compound	symmetry	case	experimental value	method	remark	result
Pt3S4Se2	C2/m	-	-	r2SCAN+D3(BJ)	-	highest zone-centre vibration of the computed cell 348.4 cm⁻¹
TaNb2Ru	F-43m	-	-	DFT (r2SCAN)	-	density of states within about 0.2 eV of the Fermi level 0.588 states/eV per atom; mean Fermi velocity 5.101 10⁵ m/s; Drude plasma energy (mean over directions) 5.822 eV; resistivity times mean free path, ρλ (mean over directions) 9.607 10⁻¹⁶ Ω m²
Sr2PdPtAg2Ge4	C222	-	-	hybrid DFT (HSE06)	-	longitudinal speed of sound in a polycrystal 3.980 km/s; transverse speed of sound in a polycrystal 2.084 km/s; elastic Debye temperature 252.9 K
lithium peroxide	P42/mnm	-	-	DFT (r2SCAN)	-	median energy of the optical transitions 9.804 eV
CaPtP	I41md	-	-	MACE-MPA-0 (machine-learned potential)	-	elastic constant C44 37.49 GPa; Poisson's ratio (Hill average) 0.325; longitudinal speed of sound in a polycrystal 4.522 km/s; transverse speed of sound in a polycrystal 2.302 km/s; elastic Debye temperature 283.6 K
Cs2SrGe2Se2S2	C2/m	lattice fixed to that of Cs2SrSn2Se2S2	-	hybrid DFT (HSE06)	-	calculated band gap 1.56 eV
ordered AgIn0.5Ga0.5S2	I-4	-	-	MACE-MPA-0 (machine-learned potential)	-	volume 23.8 Å³ per atom
Al4NPAs2	P-42m	-	-	DFT (PBEsol)	-	elastic constant C33 139.6 GPa; elastic constant C44 62.30 GPa; Poisson's ratio (Hill average) 0.278; Vickers hardness (empirical estimate) 7.434 GPa; longitudinal speed of sound in a polycrystal 6.842 km/s; transverse speed of sound in a polycrystal 3.792 km/s
ordered In0.5Al0.5P0.5As0.5	R3m	under 1 GPa	-	TPSSh	-	calculated smallest direct gap 2.043 eV
Sr4PbTe5	I4/mmm	-	-	optB88-vdW	doubtful: it includes the strain energy of another functional's geometry	energy of formation -1.57 eV per atom
TiTa2Ru	I4/mmm	-	-	DFT (PBEsol)	without LO-TO splitting	top optical phonon 273 cm⁻¹
Sc4Se3STe2	C2	-	-	HSE03+SOC	-	calculated band gap 1.17 eV
BaBiO2I	I4mm	-	-	DFT (PBEsol)	-	bulk modulus 41 GPa
aluminum nitride	F-43m	-	AlN (P63mc): volume 10.43 Å³/atom (diffraction)	PET-OMAD-S (machine-learned potential)	-	volume 10.5 Å³ per atom
ordered BaGa0.5Al3.5	P-4m2	-	-	HSE03	doubtful	density of states within about 0.2 eV of the Fermi level 0.184 states/eV per atom
MgTe	R-3m	+2% uniaxial strain along [11-20], other dimensions held	unstrained MgTe (zincblende, F-43m): band gap 3.4 eV (direct, low temperature)	DFT-LDA	-	calculated band gap 1.92 eV